Computed values

- intermetallic Au4InBi (R3): PBEsol volume 20.1 Å^3/atom
- lanthanum indium tin silicide La4InSnSi4 (P4/m): PBE volume 25.6 Å^3/atom
- ordered Ge1.5Si1.5N4 (Pm), biaxially strained by -1.5% in the (100) plane: PBEsol volume 11.2 Å^3/atom
- Hf2CN (R-3m), +1% biaxial strain in the (0001) plane: PBEsol volume 12.0 Å^3/atom
- ordered Cd2Sn0.5Si0.5O4 (C2/m): PBEsol volume 13.0 Å^3/atom
- intermetallic CoNi (R-3m): PET-OMat-S (machine-learned potential) volume 10.8 Å^3/atom
- ReHfS2Te2 (Imm2), biaxially strained by -1% in the (001) plane: PBE volume 24.8 Å^3/atom
- Pb2BiAsO6 (P4/mmm): PBE volume 15.3 Å^3/atom
- In2PAs (P3m1): MACE-MPA-0 (machine-learned potential) volume 28.1 Å^3/atom
- ordered Si0.5Ge0.5 (P6_3/mmc), ε_[11-20] = +2.4%, uniaxial: Tersoff (force field) volume 21.6 Å^3/atom
- Cu2Ga3Al3 (P-4m2), at 10 GPa: PBEsol volume 13.8 Å^3/atom
- ordered Sc0.5In0.5N (P4/mmm), ε_[001] = -0.5%, uniaxial: r2SCAN volume 12.1 Å^3/atom
- MnFe2Co (R-3m), -1% uniaxial strain along [11-20]: MACE-MPA-0 (machine-learned potential) volume 11.1 Å^3/atom
- magnesium copper oxide MgCuO2 (P4mm): rev-vdW-DF2 volume 10.2 Å^3/atom
- SiO2 (I4_1/amd): PBE+D3(BJ) volume 8.7 Å^3/atom; vs measured: SiO2 (P3221): volume 12.56 Å³/atom (298 K, diffraction)
- Cd5S4Se (Imm2), -1.2% uniaxial strain along [001]: Stillinger-Weber (force field) volume 25.2 Å^3/atom
- monoclinic MoTe2, biaxially strained by +2% in the (001) plane: LDA volume 25.1 Å^3/atom; vs measured: unstrained MoTe2 (P63/mmc): volume 24.96 Å³/atom (diffraction)
- tantalum chromium boride Ta4Cr2B (Fd-3m): PBE volume 15.0 Å^3/atom
- ZrSi4C3Ge2 (R3m), at 8 GPa: LDA volume 13.8 Å^3/atom
- PbSiCSn (P3m1): MACE-MPA-0 (machine-learned potential) volume 21.4 Å^3/atom
- ordered Ga0.75Al0.25Sb0.5As0.5 (Pmm2): r2SCAN volume 25.8 Å^3/atom
- tetragonal MgF2, ε_[100] = -3%, uniaxial: WC volume 11.1 Å^3/atom; vs measured: unstrained MgF2 (P42/mnm): volume 10.87 Å³/atom (diffraction)
- vanadium tin sulfide VSnS4 (Cmmm), at 2 GPa: PET-OMat-S (machine-learned potential) volume 20.5 Å^3/atom
- lithium cobalt tin sulfide Li2CoSnS4 (Fmm2): PBEsol volume 20.4 Å^3/atom; vs measured: Li2CoSnS4 (Pc): volume 21.15 Å³/atom (296 K, diffraction)
- As (Pm-3m): PET-MAD-S 1.6 (machine-learned potential) volume 20.0 Å^3/atom; vs measured: As (R-3m): volume 21.33 Å³/atom (78 K, diffraction)
- Nb2Se5 (I4/mmm): PBE volume 40.7 Å^3/atom
- Ga4PBi2Sb (I-42m), at 2 GPa: r2SCAN volume 26.9 Å^3/atom
- Co3Pd (C2/m), +1.5% biaxial strain in the (001) plane: PBEsol volume 11.8 Å^3/atom
- lead titanium niobium oxide Pb2TiNbO6 (Amm2): PBEsol volume 12.7 Å^3/atom
- Mo2Co2Ni (I4/mmm), +1.5% biaxial strain in the (110) plane: CHGNet 0.3.0 (machine-learned potential) volume 12.8 Å^3/atom
- WCu (Pm-3m): MACE-MPA-0 (machine-learned potential) volume 13.7 Å^3/atom
- intermetallic Ru2Co3Ni3 (P-4m2): PBEsol volume 11.1 Å^3/atom